Computed values

compound & symmetry & case & functional & remark & volume [Å³ per atom] & measured \\
\hline
hexagonal NaTaSe₂ & P6̄m2, no. 187 & - & PBEsol & - & 20.0 & - \\
hexagonal NiO₂ & P6₃mc, no. 186 & - & rVV10 & doubtful: it relaxed to a cell whose proportions differ from the given one's by over 8% & 10.0 & - \\
BaMgNa2V2O8 & P-3 & - & SCAN+rVV10 & - & 13.0 & - \\
tetragonal Sc₃Ru₂Cd & P4/mmm, no. 123 & - & r2SCAN & - & 18.2 & - \\
cubic CsRbNaAlH₆ & F4̄3m, no. 216 & ε_biax = +1% in the (001) plane & PET-MAD-S 1.6 (machine-learned potential) & - & 15.3 & - \\
tetragonal RbKAg₂Se₂ & P4mm, no. 99 & - & PBEsol+D3(BJ)-ATM & - & 24.6 & - \\
orthorhombic PtSi & - & -2% uniaxial deformation along [001] & HSE06 & - & 14.8 & unstrained PtSi (Pnma): volume = 14.79 Å³/atom (diffraction) \\
tetragonal Mn₂FeCoAl₈ & I4/mmm, no. 139 & - & HISS & doubtful & 12.9 & - \\
NaNCO & Cmcm & - & r²SCAN+D4 & - & 14.0 & - \\
tetragonal CaZrPt₂Al & I4̄m2, no. 119 & - & PBEsol & - & 20.4 & - \\
monoclinic PbSnSSe & P2/m, no. 10 & ε_biax = +1.6% in the (010) plane & r2SCAN & - & 27.5 & - \\
tetragonal KMgP & P4/nmm, no. 129 & - & PET-MAD-S 1.6 (machine-learned potential) & - & 25.0 & - \\